DFT results

When the (110) surface of YScN2 (P4/mmm) (4.7 Å film) is calculated with GGA-PBE, the valence band maximum below the vacuum level is 2.75 eV.
We ran DFT-LDA on fcc Al (111) (d_slab = 16.2 Å) and found that its E_vac − EF is 4.21 eV. Measurements on it find a work function of 4.25 eV (fcc, (111) face).
When tetragonal PdRu (P4/mmm) is calculated with PET-OMAD-S (machine-learned potential), the G_VRH is 127.7 GPa, the Hill Young's modulus EH is 329.5 GPa, the alloy formation energy referenced to the Fm3̄m phases of palladium and ruthenium is 227.4 meV/atom, the VRH Poisson's ratio is 0.290, the polycrystalline longitudinal sound velocity is 5.905 km/s and the vt (polycrystal) is 3.209 km/s.
We ran GFN1-xTB (tight binding) on In2Al2P3As (Pmm2) and found that its compression modulus is 68 GPa.
When the (010) surface of ZrTi3N4 (C2/m) (6.1 Å film) is calculated with GGA-PBE, the density of states N(E) averaged over approximately EF ± 0.2 eV is 0.479 states/eV per atom.
When tetragonal AgCuIn₂S₄ (100) (I4̄) (d_slab = 11.2 Å) is calculated with r²SCAN (remark: doubtful: it includes the strain energy of another functional's geometry), the surface energy is 0.89 J/m².
When the point defect Pt_Se[0] in trigonal PtSeTe (P3m1) (27 atoms per supercell, pure elements as reference) is calculated with GGA-PBEsol, the ΔEf is 0.78 eV.
When the (001) surface of V4GaS8 (F-43m) (9.7 Å film) is calculated with r²SCAN, the E_vac − EF is 5.07 eV.
When the point defect Zn_Li in ilmenite-type AsLiO₃ (doped with 25% zinc) is calculated with DFT-LDA, the calculated width of the largest electronic gap close to EF is 2.630 eV and the calculated E_gap (HOMO-LUMO) is 0.000 eV.
When the point defect Sb_Te in trigonal Cd₃SSeTe (P3m1) (1 in every 4 substituted) is calculated with HSEsol (remark: doubtful), the total magnetization of the cell is 0.000 μB and the highest spin moment of any atom is 0.000 μB.
When monoclinic AgAl₃Cu₂ (110) (P2/m) (d_slab = 9.5 Å) is calculated with r²SCAN, the E_vac − EF is 4.35 eV.
We ran GGA-PBE on the point defect v_Cl[0] (6-fold site) in Cl₈Li₆V Suzuki phase (30 atoms per supercell, pure elements as reference) (remark: doubtful: it includes the strain energy of another functional's geometry) and found that its ΔEf is 4.85 eV.
When the point defect Cuᵢ[0] in trigonal F₆Li₂Zr (P3̄1m) (cell size N_atoms = 27) is calculated with GGA-PBE, the total magnetization of the cell is 1 μB and the highest spin moment of any atom is 0.150 μB.
When orthorhombic VW₂ (Fmmm) is calculated with GGA-PBEsol, the E_form is -0.07 eV/atom.
When tetragonal MnNiZn₂ (110) (P4/mmm) (d_slab = 7.4 Å) is calculated with PET-OMat-S (machine-learned potential), the surface energy is 1.53 J/m².
When the point defect V_C[0] (site 2 of 2) in hexagonal CHf (P6₃mc) (32-atom simulation cell, C-rich chemical potentials) is calculated with PET-OMat-S (machine-learned potential) (remark: doubtful: it relaxed to a cell whose proportions differ from the given one's by over 8%), the ΔEf is 1.75 eV.